Computed values

r²SCAN predicts that yttrium disilicide (YSi<sub>2</sub>) [Fm-3m] has a density of states N(E) averaged over approximately E<sub>F</sub> ± 0.2 eV of 0.528 states/eV per atom, a ⟨v<sub>F</sub>⟩ of 7.835 10⁵ m/s and an energy relative to the I41/amd phase of 797.0 meV/atom.

r2SCAN+rVV10 predicts that Mg3Cd2Zn3O8 [Cm] has an electron effective mass of 0.26 m₀.

PBEsol0 predicts that Sn<sub>2</sub>S<sub>3</sub>Se [P-1] ((001) in-plane biaxial strain of -1.2%) has a computed band gap of 2.09 eV.

r2SCANh predicts that nitrogen (N) [Immm] has an onset energy of strong light absorption (abs. coeff. 10/μm) of 9.785 eV, an optical reflectivity at a wavelength of 589 nm of 2.583 %, a refractive index at 589 nm of 1.383, an extinction coefficient at 589 nm of 0.000, a refractive index at 193 nm of 1.474 and an extinction coefficient at 193 nm of 0.000. As measured, N2 (solid) has a refractive index of 1.22 (at 488 nm, 60 K).

PBEsol+SOC predicts that NiCuAl4 [P3m1] has a density of states N(E) averaged over approximately E<sub>F</sub> ± 0.2 eV of 0.345 states/eV per atom.

MACE-MPA-0 (machine-learned potential) predicts that Co<sub>5</sub>Al<sub>7</sub> [Amm2] has a volume per atom of 12.8 Å^3/atom.

r²SCAN predicts that YWO4 [Cmmm] (+3% biaxial strain in the (010) plane) has a unit-cell parameter a of 7.011 Å, a length of lattice vector b of 6.852 Å, a c lattice constant of 3.404 Å, a crystal density of 6.839 g cm⁻³, a mean nearest-neighbour (NN) spacing of 2.024 Å and a distance from tungsten to the closest atom in its first coordination shell of 1.918 Å.

r²SCAN gives FeCo<sub>2</sub>Ga [P4/mmm] a formation energy from the elements of -0.22 eV atom⁻¹. As measured, FeCo2Ga (Fm-3m) has a formation enthalpy of -103 kJ/mol (give or take 0.027, at 298 K, by direct synthesis calorimetry).

MACE-MPA-0 (machine-learned potential) gives U<sub>2</sub>Pt<sub>2</sub>In [P4/mbm] (remark: not the ground state) a volume per atom of 22.1 Å^3/atom.

PBEsol gives HfCrRuAl [F-43m] (spin arrangement: tetrahedral) a total magnetic moment per atom of 0.00 μB per atom.

rVV10 predicts that carbon diselenide (CSe<sub>2</sub>) [P4<sub>2</sub>/mnm] (at 0.5 GPa) has a volume per atom of 27.8 Å^3/atom.

LDA predicts that CsVCl6 [F-43m] has an electron effective mass of 1.23 m₀.

PBEsol predicts that Ga<sub>3</sub>Al<sub>2</sub>P<sub>3</sub>As<sub>2</sub> [R3m] has a directionally averaged hole effective mass (harmonic mean) of 0.208 m₀.

PBEsol gives MgCu2TiTe4 [I-42m] a lowest optical-branch frequency at the BZ center (negative for an imaginary mode) of 42.39 cm^-1.

HSE06 gives Sr3Ca3As4P2 [P-62m] a computed smallest direct gap of 1.687 eV.

vdW-DF2 gives pyrochlore Y<sub>2</sub>V<sub>2</sub>O<sub>7</sub> a total magnetic moment per atom of 0.18 μB per atom.

HSE06+D3 gives ruthenium tetroxide (RuO<sub>4</sub>) [C2/c] (at 6 GPa) a computed smallest direct gap of 3.620 eV.

HISS predicts that Ba<sub>2</sub>PtCu [R3m] ((0001) in-plane biaxial strain of -0.75%) has a computed band gap of 0.00 eV.

mBEEF predicts that RuTi<sub>2</sub>O<sub>6</sub> [P312] ((0001) in-plane biaxial strain of -1.5%) has a density of states N(E) averaged over approximately E<sub>F</sub> ± 0.2 eV of 0.283 states/eV per atom, a spin polarisation in the vicinity of the Fermi level of -98.80 % and a highest spin moment of any atom of 1.337 Bohr magnetons.

CAM-B3LYP gives Sn<sub>3</sub>Br<sub>8</sub> [P2<sub>1</sub>/c] a computed smallest direct gap of 4.388 eV.

r²SCAN gives ZnAl2SnN4 [Pm] a unit-cell parameter a of 5.283 Å, a length of lattice vector b of 3.237 Å, a c lattice constant of 5.579 Å, a crystal density of 5.119 g cm⁻³, a mean nearest-neighbour (NN) spacing of 1.918 Å and a lattice angle β of the conventional cell of 90.01 °.

MACE-MPA-0 (machine-learned potential) predicts that CdZnSi<sub>2</sub>O<sub>6</sub> [P3m1] has a C<sub>11</sub> of -218.0 GPa, a C<sub>12</sub> of 550.1 GPa, a C<sub>13</sub> of 120.1 GPa, a C<sub>33</sub> of 346.8 GPa and a C<sub>44</sub> of 35.57 GPa.

SG4 predicts that Ti<sub>10</sub>Zn<sub>8</sub>GaGe [I4/mmm] has a density of states N(E) averaged over approximately E<sub>F</sub> ± 0.4 eV of 0.951 states/eV per atom.

r²SCAN predicts that TaW<sub>7</sub> [Immm] has a unit-cell parameter a of 3.180 Å, a length of lattice vector b of 4.501 Å, a c lattice constant of 18.01 Å, a crystal density of 18.90 g cm⁻³, a mean nearest-neighbour (NN) spacing of 2.737 Å and a closest interatomic contact involving tungsten of 2.718 Å.

PBEsol predicts that Sc<sub>2</sub>AuGa<sub>3</sub> [P3m1] has a density of states N(E) averaged over approximately E<sub>F</sub> ± 0.2 eV of 0.286 states/eV per atom.

SevenNet-0+D3(BJ) (machine-learned potential) predicts that NaHfPO<sub>5</sub> [C2/c] (remark: without LO-TO splitting) has a highest optical phonon frequency at Γ of 1051 cm^-1.

r2SCAN+D3(BJ) gives HfVSe<sub>2</sub>Te<sub>2</sub> [Cm] a volume per atom of 25.7 Å^3/atom.

PBEsol gives Pb5Mg2Se2Te5 [R3m] (+1.5% biaxial strain in the (0001) plane) a computed smallest direct gap of 0.432 eV.

r²SCAN predicts that Mo<sub>3</sub>Ir<sub>2</sub> [P4/mmm] has a density of states N(E) averaged over approximately E<sub>F</sub> ± 0.2 eV of 0.473 states/eV per atom.

PBEsol predicts that MnPt<sub>2</sub>Pd<sub>8</sub> [C2/m] (FM state) has a unit-cell parameter a of 13.95 Å, a length of lattice vector b of 3.881 Å, a c lattice constant of 6.119 Å, a crystal density of 13.48 g cm⁻³, a mean nearest-neighbour (NN) spacing of 2.708 Å and a lattice angle β of the conventional cell of 105.3 °.

N12 predicts that NiAs-type beryllium telluride [P6<sub>3</sub>/mmc] (at 10 GPa) has a volume per atom of 16.6 Å^3/atom.

HISS predicts that MgIn<sub>2</sub>ZrN<sub>4</sub> [Pmm2] has a computed band gap of 1.82 eV.